We ran PET-OMat-S (machine-learned potential) on HfCo6Si6 (P6/mmm) and found that its volume is 12.0 Å³/atom.
When a (1 1 0)-oriented AlMo surface (Fd3̄m) (4.4 Å slab) is calculated with HSE06, the work function is 4.56 eV.
When Cr₂B (dichromium boride) (I4/mcm) is calculated with HISS, the density of states within about 0.4 eV of the Fermi level is 0.359 states/eV per atom.
We ran PBEsol on a (1 0 0)-oriented RuSn₂ surface (I4/mcm) (12.7 Å slab) and found that its work function is 4.35 eV.
We ran SevenNet-l3i5 (machine-learned potential) on Cr3Ge (Pm-3n) and found that its volume is 12.1 Å³/atom.
When AuCu3-type lanthanum tristannide is calculated with PBEsol, the lattice constant a is 4.731 Å. Experiment gives it a = 4.778 Å (polycrystal, powder X-ray diffraction).
We ran TASK on Cl₆K₂Pu (C2/m) and found that its net magnetic moment is 0.44 μB/atom.
When ordered Si₀.₅Ge₀.₅O₂ (I4̄) is calculated with WC (remark: doubtful: it includes the strain energy of another functional's geometry), the energy of mixing from SiO2 and GeO2 in the I-42d structure is 13.17 meV/atom.
We ran sX-LDA on Bi₂S₃Sb₂Te₃ (Pm) and found that its computed band gap is 0.38 eV.
When an atomically thin sheet of Se₄TeV (C2/m) (1 layer thick) is calculated with LDA, the computed band gap is 0.00 eV.
When a neutral missing Te atom (next to 3 Ca and 3 Sr) in Ca₃LaSr₂Te₆ (C2/m) (36-atom supercell) is calculated with WC, the density of states within about 0.4 eV of the Fermi level is 0.331 states/eV per atom.
We ran PBEsol on Ge₃Pu (Pm3̄m) (remark: not the ground state) and found that its density of states within about 0.2 eV of the Fermi level is 1.598 states/eV per atom, its mean Fermi velocity is 2.103 10⁵ m/s, its spin polarisation near the Fermi level is 61.54 % and its largest spin moment on one atom is 4.568 μB.
We ran r2SCAN on the (10-10) surface of Sc2ZrO (P63/mmc) (8.2 Å film) and found that its density of states within about 0.2 eV of the Fermi level is 1.095 states/eV per atom.
We ran r2SCAN on Nb2RhAl3 (P63/mmc) and found that its volume is 15.4 Å³/atom.
When the (100) surface of HfZrSn2S8 (I-4m2) (8.3 Å film) is calculated with SCAN+rVV10, the electron affinity is 5.43 eV.
When a sheet of ZrSnS4 (P21/m) (2 layers) is calculated with HSE06+D3, the mean distance to the nearest neighbour is 2.532 Å, the height between the outermost atoms is 9.199 Å and the mean spacing of the layers is 6.113 Å.